Within SevenNet-0 (machine-learned potential), Sc3Cu4 [I4/mmm] (+0.8% biaxial strain in the (001) plane) is found to have a V/N of 16.6 A^3/atom.
CSe₂ [No. 60] (P = 3 GPa) was studied in HSE06+D3, where its V/N equals 24.3 A^3/atom.
C14H12CoN2O10 [P-1] was studied in rVV10, where its V/N equals 9.3 A^3/atom. As measured, it has a volume of 9.77 Å³/atom (293 K, diffraction).
Within PBEsol, AgCuAl2Te4 [I-4] is found to have a V/N of 28.4 A^3/atom.
Within PBEsol, AgYS₂ [No. 38] is found to have a V/N of 22.1 A^3/atom.
Within PBEsol, Ge₄SiC [No. 156] (P = 10 GPa) is found to have a V/N of 16.6 A^3/atom.
TiTe [No. 187] was studied in LDA, where its V/N equals 19.8 A^3/atom. Experiment gives TiTe (P63/mmc) a volume of 20.34 Å³/atom (diffraction).
Within r2SCAN, W₂Mo₂NbCrC₆ [No. 8] (ε_biax = -3.6% in the (001) plane) is found to have a V/N of 9.8 A^3/atom.